| formula | space group | system | experiment | method | remark | result |
|---|---|---|---|---|---|---|
| CuIr<sub>7</sub> intermetallic | Fm-3m, cubic | -3% biaxial strain in the (001) plane, other dimensions held | - | HSE06 | - | theoretical band gap 0.00 eV |
| Mg<sub>3</sub>HgAg<sub>2</sub> intermetallic | P4/mmm, tetragonal | - | - | SCAN | - | theoretical band gap 0.00 eV |
| La3CuSnSe7 | P63, #173 | +2% biaxial (0001) strain at constant perpendicular cell length | - | PBEsol0 | - | theoretical smallest direct gap 3.045 eV |
| YGaO<sub>3</sub> (yttrium gallium oxide) | R3c, rhombohedral | - | - | PBEsol | - | theoretical smallest direct gap 3.923 eV |
| ScPt<sub>2</sub>Hg intermetallic | P4/mmm, tetragonal | - | - | r2SCAN | doubtful: differences from other cells or methods may come from unequal k-meshes, smearings or other settings | elastic constant C44 40.04 GPa |
| Ti4PtAl5 | P4/mmm | - | - | PET-OMat-S (machine-learned potential) | - | bulk modulus 118 GPa |
| ScCsSe2O8 | P-3m1 | - | - | PBEsol | - | lowest optical phonon at the zone centre (negative if imaginary) -92.29 cm⁻¹; onset of strong absorption (10 per μm) 4.448 eV; reflectance at 589 nm 8.544 %; refractive index at 589 nm 1.826; extinction coefficient at 589 nm 0.000; refractive index at 193 nm 1.839 |
| S<sub>7</sub>Sn<sub>3</sub>TeZr | P3m1, trigonal | on the lattice of TiSn3S7Te | - | HSE06 | - | density of states within about 0.4 eV of the Fermi level 0.134 states/eV per atom |
| Sc8ZrN6 | R-3 | at 1.5 GPa | - | HSE06 | - | theoretical band gap 0.00 eV |
| Ta2W3Sn | Cmmm | - | - | r2SCAN | - | formation energy 0.15 eV/atom |
| Ta2SnO6 | C2/c | -1% uniaxial strain along [010] | unstrained Ta2SnO6 (Cc): volume = 12.85 Å³/atom (diffraction) | r2SCAN | - | volume 12.9 Å³/atom |
| Hf<sub>4</sub>S<sub>6</sub>Se<sub>4</sub>Zr | P3m1, trigonal | at 0.5 GPa | - | HSE06+D3 | - | electron effective mass 0.62 m_e |